First-principles data

formula; symmetry; theory; volume [Å³ per atom]; experiment
CeNaP2Se6; P21/c; BLYP; 29.0; volume = 25.52 Å³/atom (293 K, diffraction)